{"compound": "9R Li", "space_group": "No. 166", "method": "DFT (PBEsol)", "DOS within ~0.2 eV of EF [states/eV per atom]": 0.492, "mean Fermi velocity ⟨vF⟩ [10⁵ m/s]": 7.686, "energy relative to the body-centred cubic (bcc) structure [meV/atom]": -3.03, "Poisson's ratio (Voigt–Reuss–Hill average)": 0.350, "speed of sound (longitudinal, polycrystalline) [km/s]": 5.880, "transverse wave speed cT in a polycrystalline solid [km/s]": 2.825, "observed": "Li (Im-3m): longitudinal speed of sound = 6030 m/s, transverse speed of sound = 2.3 km/s (polycrystal, 295 K, ultrasonic pulse-echo); Li (bcc, Im-3m): Poisson's ratio = 0.36 (298 K)"}
{"compound": "Ti3TaAl2C2", "space_group": "No. 156", "system": "+1.5% biaxial strain in the (10-10) plane", "method": "vdW-DF3-opt2", "DOS within ~0.2 eV of EF [states/eV per atom]": 0.373}
{"compound": "Hf2TiO", "space_group": "No. 9", "method": "DFT (PBEsol)", "DOS within ~0.2 eV of EF [states/eV per atom]": 0.426, "VRH shear modulus G [GPa]": 68.86, "Hill Young's modulus EH [GPa]": 180.4, "Poisson's ratio (Voigt–Reuss–Hill average)": 0.310, "speed of sound (longitudinal, polycrystalline) [km/s]": 4.729, "transverse wave speed cT in a polycrystalline solid [km/s]": 2.483}
{"compound": "Ba2CoAuN", "space_group": "P4/mmm", "system": "+1% biaxial strain in the (001) plane", "method": "DFT (PBEsol)", "DOS within ~0.2 eV of EF [states/eV per atom]": 0.466, "total energy per atom referenced to zero strain [meV/atom]": 1.808, "avg. in-plane stress (+ = tension) [GPa]": 1.353}
{"compound": "VMo2S4Te2", "space_group": "No. 156", "system": "on the lattice of WMo2S4Te2", "method": "rev-vdW-DF2", "DOS within ~0.2 eV of EF [states/eV per atom]": 0.347, "electron spin polarization in an energy window around EF [%]": -40.04, "maximum local spin moment [μ_B]": 0.611}
{"compound": "Ta2Mo4C3", "space_group": "No. 12", "method": "DFT-LDA", "DOS within ~0.2 eV of EF [states/eV per atom]": 0.447}
{"compound": "TiFeCo4", "space_group": "No. 216", "method": "r2SCAN meta-GGA", "remark": "doubtful", "DOS within ~0.2 eV of EF [states/eV per atom]": 0.889, "electron spin polarization in an energy window around EF [%]": -49.23, "maximum local spin moment [μ_B]": 3.077}
{"compound": "SmAg2Ge2", "space_group": "No. 139", "method": "WC", "DOS within ~0.2 eV of EF [states/eV per atom]": 3.274, "electron spin polarization in an energy window around EF [%]": 91.52, "maximum local spin moment [μ_B]": 5.584}
{"compound": "MgCo2Cd", "space_group": "P4/mmm", "method": "PBEsol+SOC", "remark": "not the ground state", "DOS within ~0.2 eV of EF [states/eV per atom]": 1.503, "maximum local spin moment [μ_B]": 1.244, "largest single-atom μ_orb (magnitude) [μ_B]": 0.117}
{"compound": "Cu3Au-type Pt3Ge", "method": "HSE06 hybrid DFT", "DOS within ~0.2 eV of EF [states/eV per atom]": 0.265, "mean Fermi velocity ⟨vF⟩ [10⁵ m/s]": 4.027, "VRH shear modulus G [GPa]": 55.92, "Hill Young's modulus EH [GPa]": 155.4, "elastic constant C11 [GPa]": 291.6, "elastic constant C12 [GPa]": 206.8}
{"compound": "Au4Ag3", "space_group": "No. 71", "method": "HSE06 hybrid DFT", "DOS within ~0.2 eV of EF [states/eV per atom]": 0.206}
{"compound": "CoCuBi3", "space_group": "No. 186", "method": "LAK", "DOS within ~0.2 eV of EF [states/eV per atom]": 0.727}
{"compound": "2H-TaS2", "method": "optB86b-vdW", "DOS within ~0.2 eV of EF [states/eV per atom]": 0.789}
{"compound": "VFeCoGa", "space_group": "No. 216", "system": "+1.6% uniaxial strain along [001]", "method": "MS1", "DOS within ~0.2 eV of EF [states/eV per atom]": 0.494, "mean Fermi velocity ⟨vF⟩ [10⁵ m/s]": 2.008, "electron spin polarization in an energy window around EF [%]": 99.35, "maximum local spin moment [μ_B]": 0.803, "total energy per atom referenced to zero strain [meV/atom]": 0.498, "σ_uniaxial (tensile > 0) [GPa]": 0.845}
{"compound": "Cu2NiSn", "space_group": "No. 123", "system": "-4.5% uniaxial strain along [110]", "method": "rev-vdW-DF2", "DOS within ~0.2 eV of EF [states/eV per atom]": 0.412, "mean Fermi velocity ⟨vF⟩ [10⁵ m/s]": 7.400}
{"compound": "Sc5PSe4", "space_group": "No. 87", "system": "-1.6% uniaxial strain along [100]", "method": "r2SCAN-L", "DOS within ~0.2 eV of EF [states/eV per atom]": 0.509}
{"compound": "BaAgGa6", "space_group": "No. 123", "method": "SOGGA11", "remark": "doubtful", "DOS within ~0.2 eV of EF [states/eV per atom]": 0.340}
{"compound": "Ti6IrCu", "space_group": "No. 139", "method": "SCAN+rVV10", "DOS within ~0.2 eV of EF [states/eV per atom]": 0.944}
{"compound": "LiTiPb2O6", "space_group": "No. 146", "system": "-3% uniaxial strain along [1-100]", "method": "r2SCAN meta-GGA", "DOS within ~0.2 eV of EF [states/eV per atom]": 0.273, "total energy per atom referenced to zero strain [meV/atom]": 5.617, "σ_uniaxial (tensile > 0) [GPa]": -4.501}
{"compound": "MgPdGa", "space_group": "No. 107", "method": "HSE06 hybrid DFT", "DOS within ~0.2 eV of EF [states/eV per atom]": 0.233, "mean Fermi velocity ⟨vF⟩ [10⁵ m/s]": 10.41}
{"compound": "NiAl2S4", "space_group": "No. 12", "system": "on the lattice of NiCr2S4", "method": "HSE06 hybrid DFT", "DOS within ~0.2 eV of EF [states/eV per atom]": 0.272}
{"compound": "UCo2Ni2Sn", "space_group": "No. 44", "system": "+3.6% biaxial strain in the (100) plane", "method": "r2SCAN meta-GGA", "remark": "doubtful: the average over energy may be far from the value at the Fermi level itself, and can even change the other way", "DOS within ~0.2 eV of EF [states/eV per atom]": 1.150}
{"compound": "Ti4AgAl5", "space_group": "No. 123", "method": "HSE06 hybrid DFT", "DOS within ~0.2 eV of EF [states/eV per atom]": 0.399}
{"compound": "InGeP", "space_group": "No. 186", "system": "-1.5% biaxial strain in the (11-20) plane", "method": "r2SCAN meta-GGA", "DOS within ~0.2 eV of EF [states/eV per atom]": 0.392}